C6H4B2O4 (Pbca): theory against experiment

Volume. Measurements give 10.49 Å³/atom (150 K, diffraction). Calculations give 9.86 Å³/atom with r²SCAN+rVV10.